DFT results

SnSi$_5$ in P2$_1$/m, no. 11, biaxial ε$_∥$ = -1%, (001) plane | DFT (LDA) | elastic strain energy: 2.410 meV atom⁻¹ | mean in-plane normal stress in the tension-positive convention: -1.526 GPa
Li$_2$FeP$_2$Te$_6$ in P312, no. 149 | PET-OMat-S (machine-learned potential) | E$_f$: -0.21 eV/atom
Mo6C5 in C2/m, -0.8% biaxial strain in the (001) plane | LAK | V/N: 11.6 A^3/atom
Ga$_4$SbP$_4$As in R3m, no. 160, using the Ga$_4$AlP$_4$As cell parameters | DFT-r2SCAN | D(E) averaged from about 0.2 eV below to about 0.2 eV above E$_F$: 0.293 states/eV per atom
Li$_2$AuIn in F$\bar{4}$3m, no. 216, at 5 GPa | DFT-PBE | V/N: 16.4 A^3/atom [observed: Li2AuIn (F-43m) at ambient pressure: volume 16.90 Å³/atom (diffraction)]
MoGeO4 in I-4m2 | DFT-PBE | calculated band-gap energy: 0.00 eV
PbSnO$_2$S in P4/mmm, no. 123 | SevenNet-0 (machine-learned potential) | modulus of rigidity (Hill average): 50.87 GPa | Hill-averaged Young's modulus: 129.2 GPa | C$_{11}$: 202.8 GPa | C$_{12}$: 84.86 GPa | C$_{13}$: 33.37 GPa | C$_{33}$: 155.2 GPa
TiBiFe2O6 in R3, no. 146, (0001)-plane biaxial strain: -1% | CHGNet 0.3.0 (machine-learned potential) | elastic strain energy: 1.517 meV atom⁻¹ | mean in-plane normal stress in the tension-positive convention: -1.998 GPa
rock-salt potassium iodide | WC | calculated lowest direct band-gap energy E$_{dir}$: 3.867 eV [observed: band gap 6.2 eV (rocksalt)]
Ta$_2$NbN$_3$ in R32, no. 155 | SevenNet-l3i5 (machine-learned potential) (remark: without LO-TO splitting) | top zone-centre optical mode: 568 cm⁻¹
GeSiO4 in Cmmm, +2% biaxial strain in the (001) plane, other dimensions held | PBE+D3(BJ) | elastic strain energy: 10.14 meV atom⁻¹ | mean in-plane normal stress in the tension-positive convention: 9.264 GPa
Ba$_3$SrTi$_2$O$_8$ in Amm2, no. 38 | MACE-MPA-0 (machine-learned potential) | V/N: 15.4 A^3/atom
gallia in P$\bar{3}$m1, no. 164 | DFT-PBE | C$_{33}$: 7.00 GPa | C$_{44}$: 8.15 GPa | ν$_H$: 0.372 | polycrystalline longitudinal sound velocity: 3.653 km s⁻¹ | speed of sound (shear waves, polycrystal): 1.648 km s⁻¹ | Θ$_D$ (elastic): 243.4 K [observed: Ga2O3 (C2/m): Poisson's ratio 0.31 (single crystal, resonant ultrasound spectroscopy), Debye temperature 738 K]
GeSi$_5$ in P3m1, no. 156, using the SnSi$_5$ cell parameters | DFT-r2SCAN | mean NN distance: 2.428 angstrom | average of the 4 shortest interatomic distances from the Ge site: 2.456 angstrom
anatase TiO2 in I41/amd | DFT-PBEsol | softest optical mode frequency at q = 0 (negative if unstable): 139.7 cm⁻¹ | mean high-frequency relative permittivity: 6.716 | static refractive index n(0) averaged over directions: 2.592 | Δn (n$_e$ − n$_o$): -0.113 [observed: electronic permittivity 6.25 (anatase, at 600 nm), refractive index 2.45 (anatase), size of the birefringence 0.073 (anatase, at 589 nm)]
PZT 50/50 in Imm2, no. 44 | DFT-HSE06 | calculated lowest direct band-gap energy E$_{dir}$: 4.252 eV
niobium trialuminide in I4/mmm, no. 139 | DFT-r2SCAN | D(E) averaged from about 0.2 eV below to about 0.2 eV above E$_F$: 0.331 states/eV per atom | melting temperature T$_m$: 1894 K [observed: NbAl3 (tetragonal, I4/mmm): melting point 1660 °C, or 1933 K]
Ru$_4$Pt$_2$NiAl$_7$ in P4mm, no. 99 | MACE-MPA-0 (machine-learned potential) (remark: without LO-TO splitting) | top zone-centre optical mode: 363 cm⁻¹
LuRu$_3$C in Pm$\bar{3}$m, no. 221, biaxial ε$_∥$ = +1.2%, (110) plane | SevenNet-0 (machine-learned potential) | elastic strain energy: 3.139 meV atom⁻¹ | mean in-plane normal stress in the tension-positive convention: 2.966 GPa
wurtzite cadmium(II) sulfide, biaxial ε$_∥$ = -1.5%, (0001) plane | DFT-PBE (remark: without LO-TO splitting) | top zone-centre optical mode: 286 cm⁻¹ [observed: CdS (F-43m): highest zone-centre phonon 246 cm⁻¹ (film, 4.1 nm, 100 K, in situ resonant Raman)]
Cd$_4$Sn$_2$S$_4$TeSe in Amm2, no. 38 | PET-OMAD-S (machine-learned potential) | V/N: 22.9 A^3/atom
Ba$_2$TiSnO$_6$ in Pmm2, no. 25 | DFT-r2SCAN (remark: doubtful) | hole conductivity effective mass (directional harmonic mean): 1.157 m_0
WReS$_2$Se$_2$ in P$\bar{6}$m2, no. 187 | DFT (LDA) | net magnetization: 0.00 μB per atom
ruthenium(VIII) oxide in C2/c, no. 15, biaxial ε$_∥$ = -1.5%, (100) plane | rev-vdW-DF2 | electron band mass: 2.40 m_0
wurtzite indium(III) nitride, biaxial ε$_∥$ = -1.5%, (0001) plane | PET-OMat-S+D3(BJ) (machine-learned potential) | softest optical mode frequency at q = 0 (negative if unstable): 78.68 cm⁻¹
Na$_{11}$Li$_3$Ni$_2$O$_9$ in P1, no. 1 | PBE+U | a-axis length: 6.470 angstrom | b-axis lattice constant: 6.487 angstrom | unit cell dimension c: 9.142 angstrom
LaNiSi in I4$_1$md, no. 109 | DFT (LDA) | V/N: 19.3 A^3/atom
In$_2$Ga$_2$Se$_3$Te in P3m1, no. 156, biaxial ε$_∥$ = -2.4%, (0001) plane | PET-MAD-S 1.6+D3(BJ) (machine-learned potential) | elastic strain energy: 9.943 meV atom⁻¹ | mean in-plane normal stress in the tension-positive convention: -2.439 GPa
Mn$_6$ZnSnC$_2$ in P4/mmm, no. 123 | DFT-PBEsol | V/N: 11.1 A^3/atom
Hf$_2$ZrSe$_6$ in P$\bar{3}$m1, no. 164, biaxial ε$_∥$ = -0.8%, (0001) plane | SevenNet-0+D3(BJ) (machine-learned potential) | softest optical mode frequency at q = 0 (negative if unstable): 19.16 cm⁻¹
NbW2C3 in P3m1, P3m1 order with 17% unlike pairs | WC | D(E) averaged from about 0.4 eV below to about 0.4 eV above E$_F$: 0.525 states/eV per atom
rutile ZnF2 in P42/mnm, +2.4% biaxial strain in the (001) plane, other dimensions held | DFT (LDA) | electron band mass: 0.42 m_0